Ba2PmInS5 (Cmc21); HSE06 (remark: 4f levels left out); calculated band gap: 2.60 eV
lacunar spinel GeS8V4; HSE06; calculated band gap: 1.03 eV; vs observed: band gap 0.35 eV (cubic lacunar spinel, single crystal, 300 K, infrared reflectivity)
Fe4HfSn (F-43m); HSE06; calculated band gap: 0.00 eV
Cl5MoTl (P-1); HSE06; calculated band gap: 1.15 eV
NiPtSi (P4/nmm); HSE06; calculated band gap: 0.00 eV; vs observed: NiPtSi (P-62m): band gap 0 eV (metallic, no gap)
Ba2MnO6Ta (C2/c); HSE06; calculated band gap: 2.67 eV
Am2F8Tl (C2/m); HSE06; calculated band gap: 0.00 eV
weberite-type La3TaO7 (Cmcm); GW (G0W0@r2SCAN); calculated band gap: 5.79 eV; vs observed: band gap 4.6 eV (orthorhombic weberite)